Task: estimate the HSE result for Ba2CdO6W (I4/m, No. 87) (at a pressure of 4 GPa) (remark: without LO-TO splitting).
Answer: highest Γ-point phonon frequency 871 cm-1
When Ba2CdO6W (Fm-3m) at ambient pressure is measured, the highest zone-centre phonon is 845 cm⁻¹ (powder, Raman).

Q: What does PET-MAD-S 1.6 (machine-learned potential) give for At5Cs2Li3 (C2/m, No. 12) ((100) in-plane biaxial strain of +3.6%) (remark: without LO-TO splitting)?
A: The highest Γ-point phonon frequency is 273 cm-1.